{"formula": "wurtzite AlAs", "sg": "P63mc, hexagonal", "xc": "PBEsol", "V/N [Å^3/atom]": 23, "experiment": "AlAs (F-43m): volume 22.67 Å³/atom (diffraction)"}
{"formula": "Fe2Co3Ni3", "sg": "Pmmm, orthorhombic", "xc": "EAM (force field)", "V/N [Å^3/atom]": 11}
{"formula": "LaRbO2", "sg": "R-3m", "case": "at 10 GPa", "xc": "PET-OMat-S (machine-learned potential)", "V/N [Å^3/atom]": 21, "experiment": "LaRbO2 (R-3m) at ambient pressure: volume 19.82 Å³/atom (diffraction)"}
{"formula": "In3GaAl2N6", "sg": "Cm, monoclinic", "case": "-1% uniaxial strain along [100]", "xc": "PBEsol", "V/N [Å^3/atom]": 13}
{"formula": "CaMn2PAs", "sg": "P3m1, trigonal", "xc": "r2SCAN+rVV10", "V/N [Å^3/atom]": 20}
{"formula": "Cd5ZnTe6", "sg": "P3m1, trigonal", "case": "+0.75% biaxial strain in the (11-20) plane", "xc": "PET-OMAD-S (machine-learned potential)", "V/N [Å^3/atom]": 33}
{"formula": "L11 PdPt", "sg": "R-3m", "xc": "MACE-MPA-0 (machine-learned potential)", "V/N [Å^3/atom]": 15}
{"formula": "Cd2Pd", "sg": "I4/mmm, tetragonal", "xc": "rev-vdW-DF2", "V/N [Å^3/atom]": 18}
{"formula": "BaCuF4", "sg": "Cmc21, orthorhombic", "case": "+2% uniaxial strain along [100]", "xc": "PBEsol", "V/N [Å^3/atom]": 14, "experiment": "unstrained BaCuF4 (Cmc21): volume 14.46 Å³/atom (diffraction)"}
{"formula": "TaVMoO8", "sg": "Cm", "case": "-2% uniaxial strain along [001]", "xc": "r²SCAN", "V/N [Å^3/atom]": 13}
{"formula": "BaSrTa2O6", "sg": "P4/mmm, tetragonal", "xc": "PBE", "V/N [Å^3/atom]": 14}
{"formula": "ordered Ge0.1Si0.9", "sg": "I-4m2, tetragonal", "xc": "SevenNet-l3i5 (machine-learned potential)", "V/N [Å^3/atom]": 21}
{"formula": "ordered AlAs0.75Sb0.25", "sg": "Pmm2, orthorhombic", "case": "-0.8% biaxial strain in the (100) plane", "xc": "GFN1-xTB (tight binding)", "V/N [Å^3/atom]": 22}
{"formula": "Fe8Co7Ni", "sg": "P4/mmm, tetragonal", "case": "+1% biaxial strain in the (001) plane", "xc": "MEAM (force field)", "V/N [Å^3/atom]": 12}
{"formula": "ordered W0.75Mo0.25Te2", "sg": "P-6m2, hexagonal", "xc": "rev-vdW-DF2", "V/N [Å^3/atom]": 25}
{"formula": "GaBAsSb", "sg": "P3m1", "xc": "AM05", "V/N [Å^3/atom]": 20}